Task: estimate the PET-OMat-S (machine-learned potential) result for tetragonal Rh6WTa (P4/mmm) (remark: without LO-TO splitting).
Answer: top zone-centre optical mode 218 cm^-1

Task: estimate the r2SCAN+D3(BJ) result for zinc-blende InP (F-43m) (-1.5% uniaxial strain along [110]).
Answer: E(ε) − E(0) 1.763 meV/atom and uniaxial stress σ (positive in tension) -1.448 GPa

Q: What does LDA give for monoclinic Zr4GeSi7 (C2) (remark: doubtful: it includes the strain energy of another functional's geometry)?
A: The formation enthalpy is -0.65 eV per atom.

Task: estimate the MACE-MPA-0 (machine-learned potential) result for monoclinic InNa5Ge2 (P2_1/m) (+0.8% uniaxial strain along [100]).
Answer: E(ε) − E(0) 0.128 meV/atom and uniaxial stress σ (positive in tension) 0.179 GPa

Q: What does PBE+D3(BJ) give for monoclinic MoSTe (Cm) (+3% uniaxial strain along [001])?
A: The atomic volume is 21.4 Å3/atom.

Task: estimate the PBE+D3(BJ) result for trigonal TiSn3S2Se6 (P-3m1).
Answer: mass per unit volume 5.500 g/cm3, mean nearest-neighbour distance 2.647 Å, lattice parameter along the a axis 3.720 Å, c-axis lattice parameter 23.72 Å and average Ti-site bond length (6 nearest neighbors) 2.595 Å

Q: What does PBEsol give for trigonal WSiC2 (P3m1)?
A: The computed E_gap is 0.00 eV.

Task: estimate the vdW-DF-cx result for WReSe4 (P-6m2).
Answer: mean density of states in a window of roughly ±0.2 eV centred on EF 0.575 states/eV per atom

Task: estimate the vdW-DF-C09 result for trigonal WNbC (P3m1) (-1% uniaxial strain along [11-20]).
Answer: mean density of states in a window of roughly ±0.2 eV centred on EF 0.368 states/eV per atom, average Fermi velocity 6.303 10⁵ m/s, E(ε) − E(0) 1.802 meV/atom and uniaxial stress σ (positive in tension) -4.340 GPa

Q: What does LDA give for orthorhombic In2Ga2Sr (Imm2)?
A: The computed E_gap is 0.00 eV.

Task: estimate the r2SCAN result for CsCl-type TlI (Pm-3m).
Answer: computed E_gap 1.95 eV
In experiments on TlI (Cmcm), the band gap is 2.87 eV (single crystal, 2 K, polarised reflectance).

Q: What does PBE give for YAlO3 (I4/mcm) (remark: doubtful)?
A: The orientationally averaged effective hole mass (harmonic average) is 0.958 mₑ.

Task: estimate the r2SCAN result for delta-VN.
Answer: mean density of states in a window of roughly ±0.2 eV centred on EF 0.842 states/eV per atom and average Fermi velocity 4.417 10⁵ m/s

Task: estimate the PET-OMAD-S (machine-learned potential) result for hexagonal GaInSe3 (P6_3/mmc).
Answer: GH 16.12 GPa, Hill-averaged Young's modulus 44.46 GPa, single-crystal elastic constant C11 81.64 GPa, single-crystal elastic constant C12 68.67 GPa, single-crystal elastic constant C13 38.51 GPa and single-crystal elastic constant C33 97.69 GPa

Q: What does PBEsol give for Ag (Im-3m)?
A: The average Fermi velocity is 13.62 10⁵ m/s, the single-crystal elastic constant C11 is 109.5 GPa, the single-crystal elastic constant C12 is 118.9 GPa and the single-crystal elastic constant C44 is 71.90 GPa.

Task: estimate the SevenNet-0 (machine-learned potential) result for cubic ZnPd3O4 (Pm-3n).
Answer: atomic volume 12.0 Å3/atom

Task: estimate the SCAN result for Ca3Hf3Sn2C2 (P-4m2).
Answer: computed E_gap 0.00 eV

Task: estimate the PBE result for CoTaSi2 (Pmmm) (remark: without LO-TO splitting).
Answer: top zone-centre optical mode 405 cm^-1

Q: What does PBE give for monoclinic AlScN2 (Cm) (-1.5% uniaxial strain along [001])?
A: The atomic volume is 12.3 Å3/atom.

Task: estimate the PET-OMat-S+D3(BJ) (machine-learned potential) result for rhombohedral Ru4Ge3Si (R3) (+2% biaxial strain in the (0001) plane).
Answer: E(ε) − E(0) 12.39 meV/atom and average in-plane stress (tensile positive) 6.983 GPa

Task: estimate the GW (G0W0@PBE) result for HfSnO4 (Pnc2).
Answer: computed E_gap 4.26 eV

Task: estimate the revPBE result for NbP (P-6m2).
Answer: mean density of states in a window of roughly ±0.2 eV centred on EF 0.270 states/eV per atom

Q: What does PBE+D3(BJ) give for monoclinic PtVTe4 (P2/m)?
A: The lattice parameter along the a axis is 5.624 Å, the lattice constant b is 3.830 Å, the c-axis lattice parameter is 6.842 Å, the mass per unit volume is 8.524 g/cm3, the mean nearest-neighbour distance is 2.690 Å and the conventional-cell β is 90.88 deg.

Q: What does PET-OMAD-S (machine-learned potential) give for monoclinic MoNbTa2C4 (Cm) (+0.8% biaxial strain in the (001) plane)?
A: The atomic volume is 10.9 Å3/atom.